crystal; space group; case; method; remark; result; measured
Li2SrSiO4 (lithium strontium orthosilicate); I-42m; -; DFT (PBEsol); -; "lowest zone-center optical phonon frequency (negative if imaginary) 187.9 cm-1; mean phonon thermal conductivity κ_ph at a temperature of 300 K 5.278 W/mK; in-plane (⊥ c) lattice thermal conductivity at room temperature 5.781 W/mK; c-axis κ_lat at room temperature 4.272 W/mK; isotropic average of the lattice thermal conductivity tensor at room temperature in the absence of isotopic disorder 5.327 W/mK"; -
N2 Se1 Zr2; P6_3/mmc; biaxially strained by +1% in the (0001) plane; DFT (r2SCAN); without LO-TO splitting; highest optical phonon frequency at Γ 656 cm-1; -
Al1 Ni2; Fd-3m; -; DFT-LDA; -; DOS near E_F (about ±0.2 eV) 1.147 states/eV per atom; -
A15 Mo3Sn; -; biaxially strained by +1.6% in the (110) plane; vdW-DF-cx; -; "DOS near E_F (about ±0.2 eV) 0.615 states/eV per atom; elastic strain energy 9.599 meV/atom; avg. in-plane stress (+ = tension) 5.990 GPa"; -
Ga1 Si1 Ti1; Cmcm; -; DFT (PBEsol); -; calculated band gap E_g 0.00 eV; -
Se4 Sn2 Ta1 Te2; C2/m; biaxially strained by -0.5% in the (001) plane; MS-B86bl; -; DOS near E_F (about ±0.2 eV) 0.479 states/eV per atom; -
BeO (beryllium monoxide); I4/m; biaxially strained by +1.5% in the (001) plane; Tersoff (force field); -; mean atomic volume 9.5 A^3/atom; unstrained BeO (P63mc): volume 6.90 Å³/atom (diffraction)
Bi1 La1 O2 Te1; I4mm; fixed LaYO2Te cell; hybrid DFT (HSE06); -; calculated direct band gap 2.016 eV; -